First-principles data

| compound | space group | case | theory | remark | result | expt. |
|---|---|---|---|---|---|---|
| amorphous ternary oxide containing gallium and zinc in a mole ratio of 1 to 2 | - | O atom (neighbours Ga at 1.83 Å (which has 4 O), Ga at 1.89 Å (4 O), Zn at 1.93 Å (4 O)), defect-free, quenched sample 3, 1 eV broadening, energy scale calibrated to ZnO's measured peak | r2SCAN with half a core hole | not checked against measurements; a learned potential made the glass | cross section at the 1st of 4 maxima in the O K-edge NEXAFS spectrum 0.80 Mb; σ_peak (O K-edge, 2nd of 4 peaks) 1.23 Mb; peak absorption cross section σ_peak at the oxygen K edge (3rd peak out of 4) 0.52 Mb; O K-edge NEXAFS peak height (absolute cross section, 4th of 4 peaks) 0.50 Mb | - |
| hydroxyl-covered monoclinic HfO2(-111) with OH densities of 2.3 nm⁻² (terminal) and 2.3 nm⁻² (bridging) | - | S atom (bonded to 2 O, and to O of the surface) of intact adsorbed SO2, coverage 0.76 per nm² | r2SCAN on r2SCAN+rVV10 geometries | less sure, as electrons probably drifted into a level that the hole pulls down | Bader charge on S in the core-hole state, including the charge of the hole 1.99 e; Bader electrons gained by the adsorbate upon core-hole creation (overestimates the charge transfer) 0.61 | - |
| a shorted capacitor of polar (Pca21) Hf0.5Zr0.5O2 (001) between Ti-ended TiN(111) electrodes | - | 8 cation planes thick, ordered alloy, rock-salt TiN strained to fit the film, abrupt single-domain model, polarization counted from cubic fluorite, with 1/2 O removed and 1/2 N added for each outermost cation at its top interface | RPBE on r2SCAN+rVV10 geometries | not checked against measurements; such voltages were far off in lab checks, mostly with the wrong sign | built-in voltage (ΦBn,top − ΦBn,bottom)/q at D = 0 0.14 V | - |
| Si substituting for Mo at the coincidence interface of tetragonal MoSi2(110) with N-terminated WC-type TaN(0001) | - | substituting on the most open Mo site, one antisite atom per 0.71 nm², matched at 4:9 surface cells, rotated by 0.1°, TaN strained by 2.8% and 2.5% | r2SCAN | not checked against measurements; an idealized interface, with no sites tried inside the TaN | E_seg relative to a substitutional site in bulk MoSi2 (negative if bound) -3.75 eV | - |
| amorphous In-Ga-Zn oxide (In:Ga:Zn = 2:1:2) | - | O atom (bonded to 2 In and 1 Ga; 3.63 Å from the defect) at an O vacancy holding one H (charge -1; as H on metal; the missing O was bonded to 1 In, 1 Ga and 1 Zn; nearest metals Ga at 1.8 Å, Zn at 1.9 Å, Zn at 2.5 Å, In at 2.7 Å and Ga at 3.6 Å) | LAK on r2SCAN geometries | such values missed their lab check; a learned potential made the glass; it may ionize in a larger cell; metals trap two of the electrons, and in HSE06 such forms are almost never as stable as charge +1 | oxygen-17 quadrupolar coupling C_Q 5.32 MHz | - |
| In-Ga-Zn oxide (amorphous, 3:2:1 metal atomic ratio) | - | 13 O atoms (those within 4 Å of the defect) at an O vacancy holding one H (charge -1; as H on metal; the missing O was bonded to 4 In; nearest metals In at 1.9 Å, In at 2.1 Å, In at 2.4 Å, In at 2.9 Å and Ga at 3.5 Å) | r2SCAN | not checked against measurements; a learned potential made the glass; it may ionize in a larger cell; metals trap two of the electrons, and in HSE06 such forms are almost never as stable as charge +1; without the cell's charged background, about 0.2 eV higher per unit of positive charge | site-averaged initial-state O 1s CLBE shift relative to the same sites without the defect -0.07 eV | - |
| CuAu-I ordered InGaAs2 | P-4m2 | S on As's site next to interstitial H, an ordered alloy, in its lowest form at each charge | DD-r2SCAN | not checked against measurements | relaxation volume in charge state 0 4.7 Å3; rate of change of formation energy with (001) in-plane biaxial tensile strain at charge 0 -37 meV/%; minimum strain derivative of the defect formation energy over orientations, uniaxial tension along [100] of the tetragonal cell, charge state 0 -41 meV/%; max. dE_f/dε over orientations (uniaxial stress ∥ [100], tetragonal cell, tensile ε > 0, q = 0) 4 meV/% | - |
| antipolar Pbca phase of Hf0.5Zr0.5O2 with Ba substituted on 3.12% of the cation sites and 1.56% of the O sites vacant for charge compensation | - | clamped to the polar phase's (111) plane at 0% biaxial strain, in its own lowest orientation, one quasi-random Zr16Hf15BaO63 cell | HSE06 on r2SCAN+rVV10 geometries | not checked against measurements | highest occupied level relative to that of the polar Pca2_1 film, aligned at the anions -0.09 eV; conduction band edge relative to that of the polar Pca21 film, with levels aligned at the anions 0.04 eV | - |
| bare (0001) surface of β-Si3N4 in a reconstructed form | - | one impact of a neutral 50 eV Ar atom, incident along the normal, on a line that passes 1.78 Å from N 0.8 Å below the top and 0.46 Å from Si 1.9 Å below the top, slab at 0 K, at the moment of the greatest force on the projectile | r2SCAN molecular dynamics | one trajectory, not a mean | projectile force F_proj 72.9 eV/Å; distance between the projectile and the nearest Si atom 1.40 Å; projectile depth below the topmost host atom (negative if above) 0.71 Å; projectile's kinetic energy 19.37 eV | - |
| Ir(CH2CHCH2)3* + O* → Ir(CH2CHCH2)2(CH2CCH2)* + OH* over Ir(111) at an O precoverage of 7.4 per nm² | - | 1.61 nm² cell | RPBE//rev-vdW-DF2 | the barrier may be too low, as DFT didn't follow the whole path | activation energy relative to the separately adsorbed reactants 1.05 eV | - |
| ZnF2(110) | - | ligand transfer F* + Hacac → acac* + HF, which hands acac to a top Zn atom (originally bonded to 5 F), 1.65 nm² cell | r2SCAN+rVV10 | - | Bader charge of the reacting F atom in the activated complex -0.76 e; Bader charge of the reacting H atom in the activated complex 0.76 e; Bader charge of the reacting O atom in the activated complex -1.25 e | - |
| Si2Cl6 on clean hexagonal La2O3(0001) | - | coverage 0.83 per nm², intact | RPBE-D3//r2SCAN+rVV10 | not checked against measurements; at best metastable, as a reacted form is lower in r2SCAN+rVV10 | adsorption energy (negative if bound) -1.51 eV | - |
| β-gallia | - | pair made of an Al atom occupying a Ga lattice site and a Mg atom occupying a Ga lattice site (Al(Ga)–Mg(Ga)), in its lowest form at each charge | HSE06 | the supercell may bias an open shell's anisotropy; not checked against measurements | rate of change of formation energy with (001) in-plane biaxial tensile strain at charge 0 -8 meV/%; strain derivative of the defect formation energy under uniaxial tension along [100], charge state 0 0 meV/% | - |
| Se-site-doped 2H-WSe2 (P63/mmc) with an atomic ratio Te/(Se + Te) of 2.08% (6.7×10²⁰ cm⁻³) | - | bulk layered crystal, periodic array of neutral dopants, at the undoped r2SCAN+rVV10 lattice, no spin-orbit coupling | LAK on r2SCAN+rVV10 geometries | not checked against measurements | conduction electron group velocity as a fraction of the undoped band's at the filling level for one electron per dopant atom, corrected for folding by the dopant superlattice 1; fraction of spectral weight remaining in the unfolded conduction band at the one-electron-per-dopant filling level 99 %; relative Te weight in conduction-band states at the one-electron-per-dopant filling level 1.1 %; fraction of the conduction band on the replaced host atom prior to doping, at the filling level for one electron per dopant 0.5 % | - |
| Ru substituting for Si at the coincidence interface of C54 TiSi2(001) with Ru(0001) | - | one solute atom per 0.79 nm², matched at 1:3 surface cells, rotated by 29.9°, Ru strained by 2% and 1.4%, with a the shortest axis and c the longest | r2SCAN | not checked against measurements; an idealized interface, with no sites tried inside the Ru | solute binding energy at the most stable site relative to a substitutional site in bulk TiSi2, negative if bound -0.90 eV | - |
| single layer of Ga2S3 adopting an α-In2Se3-type lattice | - | at -2% biaxial strain, in a form with both metals fourfold, on the polar form's lattice | r2SCAN+rVV10 | not checked against measurements | energy relative to the polar phase 124.59 meV per 5-atom cell | - |
| SiH4* on Mo(110) at an acac precoverage of 1.7 nm⁻² | - | 1.75 nm² cell, acac: acetylacetonate | rev-vdW-DF2 | the layer rearranges into a higher form than its reference, and a lower one may exist; an adsorbed state may be short-lived; it may split as it lands; the search may have missed a lower arrangement of the layer | smallest bond length between Si of the adsorbate and Mo of the surface 2.50 Å; smallest bond length between H of the adsorbate and Mo of the surface 1.82 Å; longest Si-H bond length in the adsorbate 1.77 Å | - |
| the reaction Co(iPr-amd)2(g) + CH3CH2OH(g) → Co(s) + 2 HiPr-amd(g) + CH3CHO(g) | - | HiPr-amd: N,N'-diisopropylacetamidine, iPr-amd: N,N'-diisopropylacetamidinate | optB88-vdW//rev-vdW-DF2 | this method missed its lab check, putting depositions too far uphill | ΔEel for the reaction -0.79 eV; reaction free energy at 200 °C with each gas at 1 bar -1.84 eV; reaction free energy at 300 °C with each gas at 1 bar -2.04 eV; reaction free energy at 400 °C with each gas at 1 bar -2.24 eV | - |
| alpha-aluminium oxide | - | pair made of a Zn atom occupying an Al lattice site and a Zr atom occupying an Al lattice site (Zn(Al)–Zr(Al)), in its lowest form at each charge | HSEsol | not checked against measurements | relaxation volume in charge state 0 15.3 Å3; rate of change of formation energy with (001) in-plane biaxial tensile strain at charge 0 -451 meV/%; strain derivative of the defect formation energy under uniaxial tension along [100], charge state 0 -159 meV/% | - |
| reaction NH3* + F* → NH2* + HF* on Ru(0001) precovered with 13.8 O per nm² | - | 1.02 nm² cell | rev-vdW-DF2 | not checked against measurements; the layer rearranges into a higher form than its reference, and a lower one may exist | reaction energy with each species adsorbed separately -0.29 eV | - |
| bixbyite In2O3 | Ia-3 | Mg on In's site next to Mg on In's site, charge -1, spin 1/2, on the In site with 6 O at a mean 2.18 Å and the In site with 6 O at a mean 2.19 Å, about C1 symmetry, nucleus: Mg with 6 O at 2.12 to 2.26 Å, part of the defect, 2.26 Å from the atom with the most spin | DD-PBE0 on HSE06 geometries | this charge is never the stable one | ²⁵Mg nuclear quadrupole coupling constant 5.73 MHz; spin density integrated over the atom's Voronoi cell -0.004 electrons | - |
| grain-boundary diffusion of Mg along the Σ11 (113)[1-10] symmetric tilt boundary of fcc Cu | - | - | PBEsol | the same calculation in r2SCAN missed its lab check | energy penalty for substitutional occupancy by Mg relative to its most stable state there 0.00 eV; energy of the Mg–vacancy complex on Cu sites above the most stable Mg configuration there 0.47 eV | - |
| the aqueous cleavage of the Si-O bond of Si(OSi(OH)3)F2-OSi(OH)3 (a cluster model of SiO2) by HF2⁻ | - | 3 further explicit waters, etchant at 1 mol/L, associative path | PBE0-D3(BJ)/SMD//B3LYP-D4 | this method missed its lab check; the change with temperature is unreliable | log₁₀(k_TST/s⁻¹) per bond (80 °C, [etchant] = 1 M) 7.3 | - |
| Ga(CH3)2(OH) + H2O → Ga(CH3)(OH)2 + CH4 (gas-phase protonolysis) | - | - | transition-state theory with Eckart tunneling on PW6B95-D3(BJ)//ωB97X-D3(BJ) | the same calculation in ωB97M-V missed its lab check on rates | common logarithm of the high-pressure limiting rate coefficient in cm³ molecule⁻¹ s⁻¹ at 100 °C -21.5; common logarithm of the high-pressure limiting rate coefficient in cm³ molecule⁻¹ s⁻¹ at 200 °C -19.9; common logarithm of the high-pressure limiting rate coefficient in cm³ molecule⁻¹ s⁻¹ at 300 °C -18.8; common logarithm of the high-pressure limiting rate coefficient in cm³ molecule⁻¹ s⁻¹ at 400 °C -18.0 | - |
| HfF4(100) | - | reaction Hf* + 4 F* + 4 CH3COOH(g) → Hf vacancy + Hf(CH3COO)4(g) + 4 HF(g) at a top Hf atom (originally bonded to 6 F), 1.52 nm² cell | rev-vdW-DF2//r2SCAN+rVV10 | r2SCAN+rVV10 missed its lab check on which materials etch | overall reaction energy per atom removed 3.24 eV | - |
| CaF2 | Fm-3m | Re on Ca's site | r2SCAN with HSE06 band edges | such peaks were too low in GaN | peak emission energy Eem for electron capture at charge +2 (if radiative) 3.70 eV | - |
| vacuum-separated ZrO2 (010) slab containing 6 cation planes and constructed from the non-centrosymmetric orthorhombic structure (space group Pca2_1) | - | polar axis c, 2×1 cell, bare, doped with 1 Ti for Zr per 54 Å² cell, dopants in the middle layers | r2SCAN on r2SCAN+rVV10 geometries | not checked against measurements | energy of solution of rutile TiO2 with formation of monoclinic ZrO2 -0.021 eV per Ti; magnitude of the doping-induced change in the vacuum-level step 0.19 eV | - |
| aqueous silicon–hydrogen bond oxidation in the SiH(SiH3)F–H cluster model of Si with H2O2 as the oxidizer | - | 3 further explicit waters, etchant at 1 mol/L, multistep oxidation | PBE0-D3(BJ)/SMD//B3LYP-D4 | this method missed its lab check | free energy of the pre-reaction complex with respect to the isolated reactants at 25 °C 25.3 kJ mol⁻¹; relative Gibbs energy of the intermediate adduct (25 °C, separated reactants taken as zero) 43.4 kJ mol⁻¹; second transition-state free energy at 25 °C for oxygen–hydrogen bond formation with hydrogen transfer and cleavage of the Si–H and O–O bonds, referenced to infinitely separated reactants 90.4 kJ mol⁻¹; ΔG of the product complex vs. separated reactants (25 °C) -421.8 kJ mol⁻¹ | - |
| NbSi2 | P6222 | - | r2SCAN | - | incompressibility 185 GPa | bulk modulus 191.5 GPa (single crystal, resonant ultrasound spectroscopy) |
| amorphous InGaZnO4 (cooled at 270 K/ps) | - | O atom (neighbours Ga at 1.86 Å (which has 4 O), Zn at 2.06 Å (5 O), In at 2.22 Å (6 O)), defect-free, quenched sample 7, 1 eV broadening, energy scale calibrated to ZnO's measured peak | r2SCAN with a full core hole | such values missed their lab check; a learned potential made the glass | rising-edge energy at 0.25 Mb in the O K-edge absorption spectrum 531.76 eV; O K-edge XAS intensity-weighted average energy (IWAE, 528–548 eV) 538.15 eV; position of the 1st of 3 absorption peaks at the O K edge 534.3 eV; O K-edge absorption peak energy (2nd of 3 peaks) 537.9 eV; O K-edge XANES peak position (peak 3 of 3) 544.3 eV | - |
| cluster of 2 Pd atoms on a single layer of 1T-PtSe2 | - | lowest form found, unreacted with the surface | r2SCAN+rVV10 | this method missed its lab check; rests on an intact structure that is metastable against reacting with the surface; this method wrongly makes the bulk metal magnetic | energy per atom above the bulk-metal reference 1.62 eV | - |
| amorphous ternary oxide containing indium and gallium in a mole ratio of 3 to 1 | - | In atom (bonded to 5 O; to 6 O without the defect; 2.57 Å from the defect) at an O vacancy (charge 0; the missing O was bonded to 3 In and 1 Ga; nearest metals In at 1.5 Å, In at 2.4 Å, Ga at 2.5 Å, In at 2.6 Å and In at 2.8 Å) | r2SCAN | such values missed their lab check, which had only other elements; a learned potential made the glass; it may ionize in a larger cell; includes a lasting rearrangement of the glass | C_Q (e²qQ/h) of ¹¹⁵In 216 MHz; quadrupolar asymmetry 0.80 | - |